DFT results

r2SCAN meta-GGA gives a (11-20)-oriented surface of trigonal Al6Cu2CoRu (space group P3m1, #156) (slab thickness = 6.1 Å) a computed E_g of 0.00 eV.

GGA-PBEsol gives a (110)-oriented surface of monoclinic AlZnMg3 (space group C2/m, #12) (slab thickness = 16.7 Å) a DOS within ~0.2 eV of E_F of 0.408 states/eV per atom.

BEEF-vdW predicts that a (10-10)-oriented surface of hexagonal CuMgP (space group P-62m, #189) (slab thickness = 10.9 Å) (remark: doubtful) has a vacuum work function of 3.28 eV.

r2SCAN meta-GGA gives tetragonal InTi2Hf (space group P4/mmm, #123) a unit cell dimension a of 4.266 angstrom and a lattice parameter c of 4.207 angstrom.

GGA-PBEsol gives Y3ZnGa2 (space group P4/mmm) an elastic stiffness constant C44 of 58.65 GPa, a Poisson's ratio ν_H in the Hill approximation of 0.262, an aggregate compressional wave velocity V_P of 4.577 km/s, an aggregate shear-wave velocity V_S of 2.600 km/s and a Debye temperature from elastic constants of 307.6 K.

HISS predicts that a (11-20)-oriented surface of trigonal Cu2Ni3Ru (space group P3m1, #156) (slab thickness = 6.3 Å) has a DOS within ~0.2 eV of E_F of 0.277 states/eV per atom, a spin polarization P close to the Fermi level of -12.39 % and a largest atomic spin magnetic moment of 1.357 μ_B.

DFT-LDA predicts that Bi substituting for P in Cs2Ca2PAs (space group P4mm) (25% Bi) has a computed maximum bandgap in the neighbourhood of the Fermi energy of 1.238 eV and a computed E_LUMO − E_HOMO of 1.238 eV.

AM05 gives BaSrCa4P2Sb2 (space group I4mm) a computed E_g of 1.63 eV.

HISS predicts that the Zn_In defect in orthorhombic InZr4N2 (space group Cmcm, #63) (site fraction 1/4) has a DOS within ~0.4 eV of E_F of 0.284 states/eV per atom.

GGA-PBEsol predicts that the neutral Vac_Nb defect in tetragonal PdNbTi2 (space group P4/mmm, #123) (32-atom simulation cell) has a DOS within ~0.4 eV of E_F of 1.071 states/eV per atom.

BEEF-vdW gives a (100)-oriented surface of tetragonal InNi2U2 (space group P4/mbm, #127) (slab thickness = 7.4 Å) (remark: doubtful: it includes the strain energy of another functional's geometry) a surface energy per unit area of 1.56 J m⁻².

r2SCAN meta-GGA predicts that cubic Zr6Sc2SO (space group Fm-3m, #225) has a bulk modulus K of 114 GPa.

EAM (force field) gives monoclinic Ni2Pt3Co (space group C2/m, #12) a Voigt–Reuss–Hill shear modulus of 58.45 GPa, a Young's modulus (Voigt–Reuss–Hill average) of 161.0 GPa, a Poisson's ratio ν_H in the Hill approximation of 0.377, an aggregate compressional wave velocity V_P of 4.233 km/s, an aggregate shear-wave velocity V_S of 1.878 km/s and a Debye temperature from elastic constants of 270.3 K.

HSE06 hybrid DFT gives a (11-20) slab of Al4PtCo2Ru (≈8-Å-thick layer, film plane {110} in the underlying cubic frame, outermost Al exchanged for Si) a net spin moment of 0.32 μ_B/atom.

r2SCAN meta-GGA gives the Pb_Ge defect (site 3 of 4) in triclinic GeSiC (space group P1, #1) (site fraction 1/8) a unit cell dimension a of 3.414 angstrom, a lattice parameter b of 6.119 angstrom, a lattice parameter c of 9.133 angstrom, an avg. dopant–NN distance (4 neighbors) of 2.400 angstrom and a relative change in volume per atom of 3.892 %.

HISS predicts that cubic SnFeOsZr (space group P-43m, #215) has a computed E_g of 1.72 eV.

r2SCAN+D3(BJ) gives the neutral Vac_As defect (next to 2 Ga and 2 In) in orthorhombic Ga5In3P5As3 (space group Pmm2, #25) (32-atom simulation cell) a computed E_LUMO − E_HOMO of 0.000 eV.

PET-OMat-S (machine-learned potential) gives monoclinic SnPbSSe (space group Cm, #8) a lowest ω_opt(Γ) (< 0 if imaginary) of 32.66 1/cm.

r2SCAN meta-GGA gives Ba2GeAs2 (space group P21/c) a unit cell dimension a of 8.799 angstrom, a lattice parameter b of 9.761 angstrom, a lattice parameter c of 7.710 angstrom, a density of 5.191 g/cm^3, an average nearest-neighbour interatomic distance of 2.758 angstrom and a lattice angle β of the conventional cell of 106.1 degrees. Measurements on it find a = 8.757 Å (on the paper's own axes).

HSE06 hybrid DFT gives the neutral Vac_Rh defect (6-fold site) in cubic Rh7Lu4Ge6 (space group Im-3m, #229) (34-atom simulation cell, with respect to the elemental phases) (remark: doubtful: it includes the strain energy of another functional's geometry) a defect formation energy of 4.20 eV.

HSE06 hybrid DFT predicts that the (001) surface of LaBi2Sb2 (space group Cmcm) (7.1 Å film) has a computed E_g of 0.00 eV.

r2SCAN meta-GGA gives the Au_Ni defect (site 2 of 3) in tetragonal BiIn2Ni8 (space group P4/mmm, #123) (site fraction 1/32) a substitutional energy of 0.09 eV.

GGA-PBEsol predicts that hexagonal InAuTi4C2 (space group P-6m2, #187) has a bulk modulus K of 155 GPa.

r2SCAN meta-GGA gives a (110)-oriented surface of tetragonal Al2AgTi (space group P4mm, #99) (slab thickness = 10.5 Å) an average nearest-neighbour interatomic distance of 2.699 angstrom, a vertical distance between the film's topmost and bottommost nuclei of 8.652 angstrom and a minimum distance between any two atoms of 2.681 angstrom.